B2 Fe1 Ni1 in Amm2 / GGA-PBEsol / lattice parameter a: 2.990 Å / unit cell dimension b: 2.869 Å / unit-cell edge length c: 7.283 Å / density ρ: 7.240 g/cm³ / ⟨d$_{NN}$⟩: 1.952 Å
Cd1 Li2 Mn3 O8 in R$\bar{3}$m, +3% (11$\bar{2}$0) biaxial strain / GGA-PBE / lattice parameter a: 5.907 Å / unit-cell edge length c: 17.06 Å / density ρ: 4.139 g/cm³ / ⟨d$_{NN}$⟩: 1.930 Å / distance from oxygen to the closest atom in its first coordination shell: 1.872 Å / longest O bond length in the first coordination shell: 1.977 Å
BaSrHf2O6 in P4/mmm, at 5 GPa / GGA-PBE / lattice parameter a: 4.137 Å / unit-cell edge length c: 8.273 Å / density ρ: 7.952 g/cm³ / ⟨d$_{NN}$⟩: 2.231 Å
B1 Hf1 N1 Ti1 in R3m, +0.5% (0001) biaxial strain / GGA-PBE / lattice parameter a: 3.207 Å / unit-cell edge length c: 15.86 Å / density ρ: 8.860 g/cm³ / ⟨d$_{NN}$⟩: 2.246 Å / distance from titanium to the closest atom in its first coordination shell: 2.234 Å / longest Ti bond length in the first coordination shell: 2.250 Å
S2 Se2 Ta1 W1 in P3m1, -3% (0001) biaxial strain / PBE+D3(BJ) / lattice parameter a: 3.191 Å / unit-cell edge length c: 12.46 Å / density ρ: 8.867 g/cm³ / ⟨d$_{NN}$⟩: 2.461 Å / distance from sulfur to the closest atom in its first coordination shell: 2.406 Å / longest S bond length in the first coordination shell: 2.432 Å
indium monosulfide (InS) in Pnnm / GGA-PBE (remark: doubtful) / lattice parameter a: 4.881 Å [measured: a = 4.443, b = 10.642, c = 3.94 Å (diffraction, on the paper's own axes)]
ordered In$_{0.75}$Ga$_{0.25}$Se$_{0.5}$S$_{0.5}$ in P3m1, -1.5% (0001) biaxial strain / PBE+D3(BJ) / lattice parameter a: 3.828 Å / unit-cell edge length c: 16.44 Å / density ρ: 5.064 g/cm³ / ⟨d$_{NN}$⟩: 2.539 Å / distance from selenium to the closest atom in its first coordination shell: 2.496 Å / longest Se bond length in the first coordination shell: 2.619 Å
Pt7 Si4 in Imm2, -0.5% (100) biaxial strain / GGA-PBEsol / lattice parameter a: 3.754 Å / unit cell dimension b: 11.93 Å / unit-cell edge length c: 7.090 Å / density ρ: 15.46 g/cm³ / ⟨d$_{NN}$⟩: 2.418 Å / distance from platinum to the closest atom in its first coordination shell: 2.349 Å
ordered Hf$_{0.75}$Ti$_{0.25}$O$_{2}$ in P$\bar{4}$m2, P = 8 GPa / GGA-PBE / lattice parameter a: 3.521 Å / unit-cell edge length c: 10.24 Å / density ρ: 9.301 g/cm³ / ⟨d$_{NN}$⟩: 2.027 Å / distance from hafnium to the closest atom in its first coordination shell: 2.034 Å / longest Hf bond length in the first coordination shell: 2.045 Å
O5 Sn1 W1 in I4mm, P = 3 GPa / GGA-PBE / lattice parameter a: 5.325 Å / unit-cell edge length c: 9.177 Å / density ρ: 4.882 g/cm³ / ⟨d$_{NN}$⟩: 1.861 Å / distance from tungsten to the closest atom in its first coordination shell: 1.793 Å / longest W bond length in the first coordination shell: 1.864 Å
Zr3MnFe8 in R3m / GGA-PBE / lattice parameter a: 4.906 Å / unit-cell edge length c: 24.07 Å
PdIr3GeSi in Pmma, at 12 GPa / GGA-PBE / lattice parameter a: 5.408 Å / unit cell dimension b: 3.873 Å / unit-cell edge length c: 7.962 Å / density ρ: 15.61 g/cm³ / ⟨d$_{NN}$⟩: 2.470 Å / distance from germanium to the closest atom in its first coordination shell: 2.441 Å